Simulation summary

L10 PtFe by PBEsol → magnetic moment 1.61 μB per atom; vs experiment: net moment = 1.7 μB/atom
tetragonal SrRuO3 [I4/mcm] by PBE → magnetic moment 0.38 μB per atom; vs experiment: SrRuO3 (orthorhombic): saturation moment per atom = 0.28 μB (low temperature)
Mn2VP2O9 [I4cm] by r2SCAN → magnetic moment 0.00 μB per atom
PdNi2 [Immm], +0.75% [001] uniaxial strain by AM05 → magnetic moment 0.58 μB per atom
CuAu-type NiPt by WC → magnetic moment 0.54 μB per atom; vs experiment: NiPt (disordered, Fm-3m): saturation moment per atom = 0.25 μB (disordered, vibrating sample magnetometer)
Eu2OTe [R-3m], +2.4% axial strain along [11-20] at fixed cross-section by PBE → magnetic moment 3.50 μB per atom
Ni8CN [P4/mmm], antiferromagnetic order between adjacent (100) planes by PBE (remark: doubtful) → magnetic moment 0.25 μB per atom
RhCo3 [Cmmm], (010) biaxial strain, ε∥ = +1.6%, ε⊥ = 0 by revPBE → magnetic moment 1.50 μB per atom
FeGeSSe [Pmc21] by PBEsol (remark: not the ground state) → magnetic moment 0.90 μB per atom
PbMn3SnO9 [Cc] by r2SCAN → magnetic moment 0.50 μB per atom
AgPrH2 [P-3m1], at 1.5 GPa by LDA (VWN) → magnetic moment 0.51 μB per atom
MnAl [Pm-3m], at the lattice parameters of MnRh by PBE → magnetic moment 0.94 μB per atom
NaScMn2O4 [P4/nmm] by PBE+U → magnetic moment 0.00 μB per atom
TiNbO4 [P-4m2] by SCAN → magnetic moment 0.17 μB per atom
FeCo4 [C2/m], +3% [100] uniaxial strain by WC → magnetic moment 1.79 μB per atom; vs experiment: unstrained Fe0.2Co0.8 (alloy): saturation moment per atom = 1.95 μB
Ni3Fe [Pmmn], (001) biaxial strain, ε = +3% by r2SCAN → magnetic moment 1.29 μB per atom; vs experiment: unstrained Ni3Fe (Cu3Au type, Pm-3m): saturation moment per atom = 1.2 μB (0 K, ordered state)